{"compound": "orthorhombic SiO2", "space_group": "Ibam", "method": "PET-OMat-S (machine-learned potential)", "average volume per atom [Å³ per atom]": 14, "observed": "SiO2 (P3121): volume = 12.58 Å³/atom (diffraction)"}
{"compound": "CuAu-ordered Ga0.5Al0.5N", "method": "PBEsol", "hole effective mass (harmonic mean over directions) [mₑ]": 0.521}
{"compound": "monoclinic LiSeSbS", "space_group": "Pm", "method": "PET-OMAD-S (machine-learned potential)", "remark": "without LO-TO splitting", "highest-frequency Γ mode without LO–TO splitting [1/cm]": 334}
{"compound": "tetragonal Hf2Ti2C3", "space_group": "I4/mmm", "method": "HSE06", "density of states within about 0.2 eV of the Fermi energy [states/eV per atom]": 0.323}